Computed values

Crystal & Space group & System & Method & Remark & Result & observed \\
\hline
Mg2RuH4 & Cmcm & - & r2SCAN0 & - & calculated largest spacing between adjacent energy levels near the Fermi level 2.497 eV; calculated energy gap between occupied and unoccupied states 2.497 eV & - \\
wurtzite GaP & P63mc & Nb substituting for Ga, 1 in 18 & HSE06 & - & calculated largest spacing between adjacent energy levels near the Fermi level 1.409 eV; calculated energy gap between occupied and unoccupied states 1.409 eV; total spin moment per cell 2 μB; maximum local spin moment 1.313 μB & GaP (P63mc): band gap 2.19 eV (nanostructure, film, 10 K, photoluminescence excitation) \\
scandium sesquiselenide & R-3 & Sc-site Hf (Hf_Sc) (site 3 of 3), 1-in-16 replacement & SCAN+rVV10 & - & calculated largest spacing between adjacent energy levels near the Fermi level 1.103 eV; calculated energy gap between occupied and unoccupied states 0.000 eV & undoped Sc2Se3 (Fddd): band gap 2.13 eV \\
Ga2TeS & - & neutral S vacancy in a sheet, 32-atom cell & HISS & - & calculated largest spacing between adjacent energy levels near the Fermi level 1.344 eV; calculated energy gap between occupied and unoccupied states 1.344 eV & - \\
monoclinic strontium metaniobate & - & O-site Se (Se_O) (site 5 of 6), 1-in-24 replacement & HSE06 & - & calculated largest spacing between adjacent energy levels near the Fermi level 2.670 eV; calculated energy gap between occupied and unoccupied states 2.670 eV & undoped SrNb2O6 (P21/c): band gap 4.18 eV (powder, UV-vis diffuse reflectance absorption edge) \\
strontium tin oxide & Imma & Sr-site Ce (Ce_Sr), 25% Ce doping & HSE06 & doubtful: the moment doesn't fit the electron count, so bands are partly filled on this k-mesh & calculated largest spacing between adjacent energy levels near the Fermi level 1.667 eV; calculated energy gap between occupied and unoccupied states 0.000 eV; total spin moment per cell 1 μB; maximum local spin moment 0.943 μB & undoped SrSnO3 (orthorhombic perovskite, Pnma): band gap 4.27 eV (indirect) \\
copper(I) dicyanamide & Cmcm & Cu-site Ru (Ru_Cu), 1-in-6 replacement & SCAN+rVV10 & - & calculated largest spacing between adjacent energy levels near the Fermi level 0.745 eV; calculated energy gap between occupied and unoccupied states 0.745 eV & - \\
Sn4Ge4S3Se5 & Pm & Se-site Sb (Sb_Se) (site 4 of 5), 1-in-10 replacement & DD-RSH-CAM & - & calculated largest spacing between adjacent energy levels near the Fermi level 0.710 eV; calculated energy gap between occupied and unoccupied states 0.000 eV & - \\
Zn8S5SeTe2 & P3m1 & neutral Zn vacancy (V_Zn) (site 3 of 8), 48-atom supercell & HSE06 & - & calculated largest spacing between adjacent energy levels near the Fermi level 1.135 eV; calculated energy gap between occupied and unoccupied states 0.000 eV; maximum local spin moment 0.110 μB & - \\
ordered In0.625Al0.375As & R3m & Al-site Sn (Sn_Al) (site 1 of 3), 1-in-9 replacement & HSE06 & - & calculated largest spacing between adjacent energy levels near the Fermi level 0.531 eV; calculated energy gap between occupied and unoccupied states 0.000 eV & - \\
Mg2ZrTiO6 & P4mm & - & DD-RSH-CAM & - & calculated largest spacing between adjacent energy levels near the Fermi level 7.216 eV; calculated energy gap between occupied and unoccupied states 7.216 eV & - \\
MgAl2O4 & Cmcm & - & evGW@r2SCAN & - & calculated largest spacing between adjacent energy levels near the Fermi level 8.906 eV; calculated energy gap between occupied and unoccupied states 8.906 eV & - \\
rock-salt CdS & Fm-3m & Pd substituting for Cd, 1 in 27 & OFR2 & - & calculated largest spacing between adjacent energy levels near the Fermi level 0.277 eV; calculated energy gap between occupied and unoccupied states 0.277 eV & undoped CdS (phase not stated): band gap 2.4 eV (direct, bulk) \\
CuZn3InS5 & P1 & Zn-site Mg (Mg_Zn) (site 6 of 6), 1-in-12 replacement & DD-r2SCANH & - & calculated largest spacing between adjacent energy levels near the Fermi level 2.566 eV; calculated energy gap between occupied and unoccupied states 2.566 eV & - \\
KAuH3 & I4/mmm & Au-site Cu (Cu_Au) (4-fold site), 1-in-8 replacement & GW (G0W0 from r2SCAN) & - & calculated largest spacing between adjacent energy levels near the Fermi level 1.517 eV; calculated energy gap between occupied and unoccupied states 1.517 eV & - \\
ordered Mg0.375Zn0.625O & R3m & - & r2SCAN0 & - & calculated largest spacing between adjacent energy levels near the Fermi level 3.904 eV; calculated energy gap between occupied and unoccupied states 3.904 eV & - \\
Y3MoO6 & R-3 & - & HSE06 & doubtful & calculated largest spacing between adjacent energy levels near the Fermi level 3.023 eV & - \\
cubic gallium(III) arsenide & - & Ga-site Ir (Ir_Ga), 1-in-16 replacement & MS1 & doubtful: the moment doesn't fit the electron count, so bands are partly filled on this k-mesh & calculated largest spacing between adjacent energy levels near the Fermi level 0.321 eV; calculated energy gap between occupied and unoccupied states 0.000 eV & undoped GaAs (cubic, F-43m): band gap 1.4 eV (298 K) \\
NaAgIn2Te4 & I-4 & Na-site Cd (Cd_Na), 1-in-4 replacement & N12 & - & calculated largest spacing between adjacent energy levels near the Fermi level 0.436 eV; calculated energy gap between occupied and unoccupied states 0.000 eV & - \\
Rb2CaZn2S4 & C2/m & - & evGW0@r2SCAN & - & calculated largest spacing between adjacent energy levels near the Fermi level 4.202 eV; calculated energy gap between occupied and unoccupied states 4.202 eV & - \\
ordered Si0.5Ge0.4Sn0.1 & Cm & - & HLE17 & - & calculated largest spacing between adjacent energy levels near the Fermi level 0.799 eV; calculated energy gap between occupied and unoccupied states 0.799 eV & - \\
YMoN3 & Ama2 & - & PBE0-1/3 & - & calculated largest spacing between adjacent energy levels near the Fermi level 3.287 eV; calculated energy gap between occupied and unoccupied states 3.287 eV & - \\
KBC4N4 & I4_1/a & neutral K vacancy (V_K), 40-atom supercell & PBEsol & - & calculated largest spacing between adjacent energy levels near the Fermi level 5.921 eV; calculated energy gap between occupied and unoccupied states 0.000 eV & - \\
RhTe6Br3 & R-3c & Te-site Se (Se_Te), 8.33% Se doping & rev-vdW-DF2 & - & calculated largest spacing between adjacent energy levels near the Fermi level 0.941 eV; calculated energy gap between occupied and unoccupied states 0.941 eV & - \\
chalcopyrite cadmium germanium diphosphide & - & Ge-site Si (Si_Ge), 1-in-10 replacement & HSE06 & - & calculated largest spacing between adjacent energy levels near the Fermi level 1.772 eV; calculated energy gap between occupied and unoccupied states 1.772 eV & CdGeP2 (chalcopyrite, I-42d): band gap 1.72 eV (300 K, direct, undoped) \\
Cd2Zn2S3Se & Fmm2 & - & HSEsol & - & calculated largest spacing between adjacent energy levels near the Fermi level 2.140 eV; calculated energy gap between occupied and unoccupied states 2.140 eV & - \\
In2Ga3P2As3 & Cm & In-site Ge (Ge_In) (next to 3 As and 1 P), 1-in-6 replacement & HSE06 & - & calculated largest spacing between adjacent energy levels near the Fermi level 0.963 eV; calculated energy gap between occupied and unoccupied states 0.000 eV & - \\
Sr2ScNbO6 & P2_1/c & O-site S (S_O) (site 2 of 3), 1-in-24 replacement & HSE06 & doubtful: the cell isn't fully relaxed & calculated largest spacing between adjacent energy levels near the Fermi level 3.913 eV; calculated energy gap between occupied and unoccupied states 3.913 eV & - \\
Ag4TeO4S & P2_13 & Ag-site Au (Au_Ag) (6-fold site), 1-in-16 replacement & PBE0 & - & calculated largest spacing between adjacent energy levels near the Fermi level 2.576 eV; calculated energy gap between occupied and unoccupied states 2.576 eV & - \\
delafossite copper(I) aluminate & R-3m & Cu-site Co (Co_Cu), 1-in-16 replacement & HSE06 & - & calculated largest spacing between adjacent energy levels near the Fermi level 2.567 eV; calculated energy gap between occupied and unoccupied states 2.567 eV; total spin moment per cell 2 μB; maximum local spin moment 1.986 μB & - \\
Cd5ZnSe4Te2 & Cm & neutral Te vacancy (V_Te) (next to 2 Cd and 2 Zn), 36-atom supercell & HISS+SOC & - & calculated largest spacing between adjacent energy levels near the Fermi level 1.708 eV; calculated energy gap between occupied and unoccupied states 1.708 eV & - \\
TeSe2 & - & Se-site Cl (Cl_Se) in a sheet, 1-in-24 replacement & HSE06 & - & calculated largest spacing between adjacent energy levels near the Fermi level 1.115 eV; calculated energy gap between occupied and unoccupied states 1.006 eV; total spin moment per cell 1 μB; maximum local spin moment 0.479 μB & - \\